{"compound": "wolframite-type zinc tungstate", "system": "Si-on-Zn substitution (SiZn), 1 in 4", "method": "HSE06", "calculated widest band gap in the vicinity of the Fermi level [eV]": 2.785, "calculated energy of the lowest unoccupied state relative to the highest occupied state [eV]": 1.313, "total spin magnetic moment of the cell [μB]": 2, "maximum site-projected spin moment [μB]": 0.469}
{"compound": "Ti2VSn", "space_group": "P4/mmm", "system": "(110) face, 7.0 Å film", "method": "HSE06", "electron work function [eV]": 4.61}
{"compound": "In3GaAsSb3", "space_group": "R3m", "system": "Cd-on-In substitution (CdIn) (next to 3 As and 1 Sb), 1 in 12", "method": "r2SCAN+SOC", "energy of substitution [eV]": 0.45}
{"compound": "NiAg2Cu4", "space_group": "R3m", "system": "(11-20) face, 4.0 Å film", "method": "HSE06", "remark": "doubtful", "mean density of states in a window of roughly ±0.2 eV centred on EF [states/eV per atom]": 0.205, "DOS spin polarization near EF [%]": -6.31}
{"compound": "Sr2CoCuP2", "space_group": "P-6m2", "system": "(11-20) face, 3.9 Å film", "method": "HSE06", "remark": "doubtful: it includes the strain energy of another functional's geometry", "surface energy σ [J/m²]": 0.65}
{"compound": "Ca3Ni2Zn2Sb4", "space_group": "P-3m1", "system": "Cu substituting for Zn, 1 in 6", "method": "PBEsol", "energy of substitution [eV]": 0.23}
{"compound": "FeNb2S6", "space_group": "C2/m", "method": "r2SCAN+rVV10", "lattice constant a [Å]": 12.06, "b [Å]": 3.296, "length of lattice vector c [Å]": 9.885, "calculated density [g/cm³]": 4.165, "avg. NN distance rNN [Å]": 2.354, "β (conventional cell) [°]": 118.2}
{"compound": "Ag3Cu7", "space_group": "R-3m", "method": "r2SCAN+SOC", "mean density of states in a window of roughly ±0.4 eV centred on EF [states/eV per atom]": 0.278}
{"compound": "SnSiN2", "space_group": "Ima2", "method": "PBEsol", "average ε∞": 10.14, "directionally averaged long-wavelength refractive index": 3.184}
{"compound": "Ni3Bi2Se2", "space_group": "C2/m", "system": "neutral Se-on-Bi antisite (site 1 of 2), 28-atom cell", "method": "HSE03", "mean density of states in a window of roughly ±0.4 eV centred on EF [states/eV per atom]": 0.287}
{"compound": "double perovskite Ba2MoNiO6", "space_group": "Fm-3m", "method": "optPBE-vdW", "remark": "not the ground state", "maximum site-projected spin moment [μB]": 1.579, "lab value": "ordered moment = 2.04 μB (for Ni, neutron powder diffraction)"}
{"compound": "HfVGa", "space_group": "P4/nmm", "method": "r2SCAN", "calculated band gap Eg [eV]": 0.00}
{"compound": "In2Al3P5", "space_group": "C2", "system": "(100) face, 17.8 Å film", "method": "HSEsol", "calculated band gap Eg [eV]": 1.76}
{"compound": "MoSi2-type Ti2Pd", "system": "Pt-on-Pd substitution (PtPd), 5.56% Pt", "method": "r2SCAN+D3(BJ)-ATM", "mean density of states in a window of roughly ±0.4 eV centred on EF [states/eV per atom]": 0.680}
{"compound": "ZrTi2MoZn2", "space_group": "Cmmm", "method": "HSE06", "longitudinal sound velocity vl (polycrystalline) [km s⁻¹]": 5.269, "transverse wave speed cT in a polycrystalline solid [km s⁻¹]": 2.721, "ΘD (elastic) [K]": 355.0}
{"compound": "ZrTiSiGe", "space_group": "Pm", "system": "(010) face, 12.9 Å film", "method": "PBEsol", "electron work function [eV]": 3.78}
{"compound": "SrY3Co", "space_group": "R-3m", "system": "Zn-on-Co substitution (ZnCo), 1 in 7", "method": "r2SCAN", "lattice constant a [Å]": 7.696, "length of lattice vector c [Å]": 9.422, "mean distance between the dopant and its 6 nearest neighbours [Å]": 2.885, "atomic volume change ΔΩ/Ω0 [%]": 2.052}
{"compound": "Cs2Sb", "space_group": "Pnma", "system": "(010) face, 9.5 Å film", "method": "r2SCAN", "avg. NN distance rNN [Å]": 3.465, "height difference between the highest and lowest nuclei in the film [Å]": 10.59, "shortest interatomic distance [Å]": 2.892}
{"compound": "Mg3La3Au2In", "space_group": "P-62m", "method": "MACE-MPA-0 (machine-learned potential)", "enthalpy of formation [eV/atom]": -0.56}
{"compound": "ZrSnS4", "space_group": "P21/m", "system": "two-dimensional structure, 2 layers", "method": "r2SCAN+rVV10", "E_vac − E_CBM [eV]": 5.36}
{"compound": "Mo2SSe2Te", "system": "Sb-on-Te substitution (SbTe) in a sheet, 12.5% Sb", "method": "PBEsol", "remark": "doubtful", "VBM depth below vacuum [eV]": 5.19}
{"compound": "PtNi3GeSi3", "space_group": "R3", "system": "neutral Ge monovacancy (VGe), 32-atom cell, from the pure elements", "method": "HSE06", "remark": "doubtful: it includes the strain energy of another functional's geometry", "defect formation enthalpy ΔHf [eV]": -1.36}
{"compound": "Nb4CoP", "space_group": "P4/mcc", "system": "Te-on-P substitution (TeP), 1 in 4", "method": "AM05", "remark": "doubtful: it includes the strain energy of another functional's geometry", "energy of substitution [eV]": 3.19}
{"compound": "NbW", "space_group": "P4/nmm", "system": "(110) face, 11.2 Å film", "method": "r2SCAN+SOC", "surface energy σ [J/m²]": 3.58}